First-principles data

Formula  Space group  System  Theory  Remark  Result  observed
ZrOTe  P4/nmm  -  r2SCAN meta-GGA  -  theoretical density 6.28 g/cm3; decomposition energy (negative if stable) 35 meV per atom; cohesion energy 5.96 eV per atom  -
Tb5Au2Bi  I4/mcm, #140  -  r2SCAN meta-GGA  4f moments left out  total magnetic moment per atom 0.00 Bohr magnetons per atom  -
WNiP  P-62m, #189  -  OFR2  -  total magnetic moment per atom 0.00 Bohr magnetons per atom  -
AgRhTe4(100) surface  P2/m, #10  -  r2SCAN meta-GGA  -  r2SCAN-calculated oxygen adsorption energy ΔE_O 1.511 eV; adsorption energy of OOH calculated with the r²SCAN functional 3.77 eV; r2SCAN adsorption energy of O relative to that of OOH -2.26 eV  -
post-perovskite NaIrO3(011) surface  -  -  DFT (PBEsol)  -  surface energy 0.93 J/m2  -
Cs3In2I7  I4/mmm, #139  -  r²SCANh  -  average volume per atom 48.0 Å^3/atom  -
Ca7Pb3O2  Cmmm, #65  -  r2SCAN meta-GGA  -  theoretical density 5.38 g/cm3; decomposition energy (negative if stable) 80 meV per atom; cohesion energy 3.89 eV per atom; DOS(E_F) 0.34 per eV per atom  -
Sb(TeO3)Cl  Pnma  -  HSE06 hybrid DFT  -  theoretical min. direct gap 4.58 eV  -
A-lanthana  -  -  r2SCAN meta-GGA  -  bulk modulus K 122 GPa  bulk modulus 113 GPa (powder, high-pressure equation of state)
Mn3Co2  R-3m  -  r2SCAN meta-GGA  -  E_form -0.13 eV per atom  -
LiLa3Ge3  Cmcm, #63  -  r2SCAN meta-GGA  the magnetic order is undecided  total magnetic moment per atom 0.19 Bohr magnetons per atom  -
Nd3GaC3  P63/m, #176  -  r²SCAN+D4  -  theoretical density 6.71 g/cm3; decomposition energy (negative if stable) 239 meV per atom  -
Ti6AlSn  P-6m2  -  r2SCAN meta-GGA  -  theoretical density 5.21 g/cm3; decomposition energy (negative if stable) 15 meV per atom; cohesion energy 4.65 eV per atom; DOS(E_F) 0.66 per eV per atom  -
LiBaLuS3  C2/m, #12  -  HSE06 hybrid DFT  -  theoretical min. direct gap 2.86 eV; theoretical energy gap including spin-orbit interaction 2.62 eV  -
CaSb2O4  C2/m, #12  -  r²SCAN+rVV10  -  theoretical density 5.03 g/cm3; decomposition energy (negative if stable) 13 meV per atom; cohesion energy 4.78 eV per atom  -
Ag16Hg8Sn7MoSe32  Cm, #8  -  r²SCAN+rVV10  the magnetic order is undecided  maximum local magnetic moment 1.19 Bohr magnetons; μ_0M_s 0.01 T; FM stabilisation energy against the most favourable competing order 0.0 meV per magnetic atom  -
Co3AlSi5  C2/c, #15  -  r2SCAN meta-GGA  -  average volume per atom 12.9 Å^3/atom  -
SrCaMg(BO3)2  Cm  -  HSE06 hybrid DFT  -  theoretical E_g 6.31 eV  -
Zr4Si3Sb5(001) surface  P-42m, #111  -  r2SCAN meta-GGA  -  surface energy 0.83 J/m2  -
Bi2GeSe4  R3m, #160  vacant Bi site  a hydrogen-like model (on r²SCAN+rVV10's band mass)  a hydrogen-like estimate  HSE06 acceptor ionisation energy of the defect, measured from the top of the valence band 0.00 eV  -
Cs2NiO2  I4/mmm, #139  -  r²SCAN+U  -  average volume per atom 26.3 Å^3/atom  -
CuIn2PS2  I-4m2, #119  -  r²SCAN+rVV10  -  average volume per atom 22.4 Å^3/atom  -
Ta6Co16Ge7  Fm-3m, #225  -  r2SCAN meta-GGA  -  E_form -0.21 eV per atom  -
Y5Ag2Si2  Cmce  -  r2SCAN meta-GGA  -  theoretical density 5.39 g/cm3; cohesion energy 4.50 eV per atom; DOS(E_F) 0.726 per eV per atom  -
Heusler Cu2HfAl  Fm-3m  -  RPA on RPBE's orbitals, for r²SCAN's lowest face  -  E_surf (RPA) 2.08 J/m2  -
Ir3Se8  R-3  (10-11) surface, slab: large  learned potential, on a structure that it relaxed and DFT didn't  -  E_ads(O) from an ML potential on its own relaxed geometry without DFT relaxation 1.92 eV  -
Rb3KNb4(PO4)8  P-1, #2  -  HSE06 hybrid DFT  -  theoretical density 3.04 g/cm3; decomposition energy (negative if stable) 0 meV per atom  -
Ca2PtCu  P21/m  -  r2SCAN meta-GGA  -  total magnetic moment per atom 0.00 Bohr magnetons per atom  -
CsCl-type AgCd  -  -  r2SCAN meta-GGA  -  shear modulus 19 GPa; elastic modulus 54 GPa  -
PrHfPt  P4/nmm, #129  -  r2SCAN meta-GGA  -  shear modulus 30 GPa; elastic modulus 81 GPa  -
MnZrI6  P-31c, #163  -  r²SCAN+rVV10  -  theoretical E_g 1.70 eV  -
Ir3Zn  P63/mmc, #194  -  r2SCAN meta-GGA  -  E_form 0.07 eV per atom  -